Calculated properties

compound & space group & case & measured & method & remark & result \\
\hline
α′-FeCo & - & - & ordered moment 2.9 μB (for Fe, ordered alloy, neutron diffraction and magnetometer) & LAK & - & density of states within about 0.2 eV of the Fermi level 0.259 states/eV per atom; mean Fermi velocity 8.231 10⁵ m/s; spin polarisation near the Fermi level 1.75 %; largest spin moment on one atom 3.159 μB \\
orthorhombic In$_{5}$P$_{4}$As & Imm2, orthorhombic & uniaxial strain ∥ [010]: +1.5% & - & SevenNet-l3i5 (machine-learned potential) & - & volume 27.2 Å³/atom \\
rhombohedral cobalt platinum nickel silicide CoPt$_{2}$NiSi$_{2}$ & R3m, rhombohedral & P = 20 GPa & - & SevenNet-0 (machine-learned potential) & doubtful: it relaxed to a cell whose proportions differ from the given one's by over 8% & volume 12.7 Å³/atom \\
Ge3Hf3N8 & P-6 & -1% biaxial strain in the (0001) plane & - & HSE06 & - & theoretical band gap 2.83 eV \\
rhombohedral tantalum niobium tungsten carbide TaNb$_{3}$WC$_{5}$ & R3m, rhombohedral & - & - & PBE & - & volume 11.0 Å³/atom \\
CdBrI & - & sheet & - & PBE0@PBE & - & theoretical smallest direct gap 4.323 eV \\
cubic RuSrO$_{3}$ & Pm$\bar{3}$m, cubic & - & RuSrO3 (Pnma): ordered moment 1.4 μB (for Ru, neutron powder diffraction) & PBE & - & spin polarisation near the Fermi level 1.95 %; largest spin moment on one atom 0.825 μB \\
orthorhombic strontium zirconium titanium oxide Sr$_{3}$ZrTi$_{2}$O$_{9}$ & Cmmm, orthorhombic & -0.75% biaxial strain parallel to (001) & - & r²SCAN & doubtful & hole mass (harmonic mean over directions) 1.274 m_e \\
rhombohedral intermetallic Pr$_{2}$Cr$_{5}$Co$_{6}$Ni$_{6}$ & R$\bar{3}$m, rhombohedral & - & - & PBE & 4f levels left out & theoretical gap between filled and empty bands at the mesh's k-points, which can be wider than the band gap (0 if under 0.1 eV) 0.00 eV \\
orthorhombic bismuth niobium oxide BiNbO$_{4}$ & Pnna, orthorhombic & - & volume 13.83 Å³/atom (diffraction) & PET-OMat-S (machine-learned potential) & - & volume 14.6 Å³/atom \\
trigonal ruthenium platinum nickel germanide Ru$_{3}$PtNi$_{3}$Ge$_{4}$ & P3m1, trigonal & -0.75% biaxial strain parallel to (0001) & - & r²SCAN & - & theoretical band gap 0.00 eV \\
hexagonal MoWSe$_{2}$Te$_{2}$ & P$\bar{6}$m2, hexagonal & - & - & rev-vdW-DF2 & doubtful & mean electron mass 0.47 m_e \\
orthorhombic iron cobalt lead carbide Fe$_{3}$Co$_{3}$Pb$_{2}$C$_{2}$ & Pmmm, orthorhombic & - & - & PBEsol & - & net moment 0.58 μB/atom \\
KGeAsBr2 & P-6m2, No. 187 & at 1.5 GPa & - & PBE & - & density of states within about 0.2 eV of the Fermi level 1.202 states/eV per atom \\
orthorhombic intermetallic Hf$_{3}$Zr$_{4}$Sn & Pmm2, orthorhombic & uniaxial strain ∥ [001]: +1.5% & - & MACE-MPA-0 (machine-learned potential) & - & energy relative to the unstrained cell 1.310 meV/atom; uniaxial stress, positive in tension 1.227 GPa \\
zinc-blende CdS & F$\bar{4}$3m, cubic & - & band gap 2.42 eV (sphalerite, 298 K) & HSE06@PBE & - & theoretical band gap 1.92 eV \\